Calculated properties

bismuth telluride (Bi2Te3), atomically thin sheet
functional: BLYP
minimum optical phonon frequency ω_min at the Γ point (imaginary modes negative): 32.44 cm^-1

BeFeNi2 (P4/mmm), +2.25% biaxial strain in the (001) plane
functional: PET-OMat-S (machine-learned potential)
strain energy E_s: 6.783 meV/atom
direction-averaged in-plane stress σ_ip (positive for tension): 4.554 GPa

Ta3V7C6 (P-62m)
functional: PET-MAD-S 1.6 (machine-learned potential)
K_0: 242 GPa

ordered SnS0.25Se0.75 (Pm), 2 GPa
functional: rev-vdW-DF2
a: 4.313 Å
cell parameter along the b axis: 4.124 Å
c-axis lattice parameter: 11.34 Å
crystal density: 6.123 g/cm^3
average nearest-neighbor distance: 2.725 Å

MgFeSe2 (Cm)
functional: PBE
net magnetic moment μ: 1.0 μ_B/atom

Sr5V3Fe2O15 (P-3m1)
functional: r2SCAN
net magnetic moment μ: 0.4 μ_B/atom

Ga3PAsSb (Cm)
functional: PBEsol
hole eff. mass (directional harmonic avg.): 0.074 m_0

GeSi5 (P3m1)
functional: PBEsol
E_f: 0.0 eV atom⁻¹

TiRu3O8 (C2/m), uniaxial [001] strain of -1%
functional: LDA
cell volume per atom: 10 A^3/atom

γ-CuI (F-43m), -1.5% biaxial strain in the (111) plane
functional: PBEsol
remark: doubtful
mean high-frequency relative permittivity: 6.705
polarization-averaged long-wavelength refractive index: 2.589
measured: unstrained CuI (F-43m): electronic permittivity 5.5 (optical dielectric constant); unstrained CuI (marshite, F-43m): refractive index 2.346 (at 589 nm, natural crystal)

CaBeO4 (P2_1/c)
functional: MACE-MPA-0+D3(BJ) (machine-learned potential)
Debye temperature from elastic wave velocities: 606.7 K

AgBiTa2O7 (P4/mmm)
functional: PBEsol
cell volume per atom: 14 A^3/atom

ScGaO3 (Cm), -0.8% (010) biaxial strain
functional: r2SCAN
effective mass of electrons: 0.47 m_0

ordered AlP0.5As0.5 (R3m), +3% (0001) biaxial strain
functional: PET-MAD-S 1.6 (machine-learned potential)
cell volume per atom: 23 A^3/atom

CuV2S4 (Fd-3m), 1.5 GPa
functional: HSEsol
maximum site-projected spin moment: 1.569 Bohr magnetons

LaYO2F2 (R3m)
functional: PBEsol
crystal density: 5.797 g/cm^3
average nearest-neighbor distance: 2.332 Å
a: 3.905 Å
c-axis lattice parameter: 19.38 Å
mean bond length between the La site and its 8 nearest neighbours: 2.453 Å

ordered InTe0.5S0.5 (P4/mmm)
functional: MACE-MPA-0 (machine-learned potential)
E_f: -0.1 eV atom⁻¹

NbSiC2 (P3m1)
functional: PBE
remark: without LO-TO splitting
highest phonon wavenumber at q = 0 (without LO–TO splitting): 761 cm^-1

CoNi2GeAl2 (P4mm), uniaxial [110] strain of +1.2%
functional: PBE
cell volume per atom: 12 A^3/atom

barium yttrium tantalate (Ba2YTaO6) (P4/mmm), uniaxial [110] strain of -1%
functional: PBEsol
remark: doubtful
hole eff. mass (directional harmonic avg.): 0.702 m_0

CdSc2PbO6 (P-6m2)
functional: PBE
cell volume per atom: 14 A^3/atom

zincblende magnesium sulfide
functional: r2SCAN
modulus of rigidity (Hill average): 21.12 GPa
E_Hill: 56.73 GPa
C11: 75.25 GPa
C12: 52.55 GPa
C44: 31.99 GPa

Sn3P4 (P6_3/m)
functional: PBEsol
remark: without LO-TO splitting
highest phonon wavenumber at q = 0 (without LO–TO splitting): 373 cm^-1

beta-copper(I) tetraiodomercurate(II) (I-42m)
functional: r2SCAN
cell volume per atom: 33 A^3/atom
measured: volume 32.45 Å³/atom (diffraction)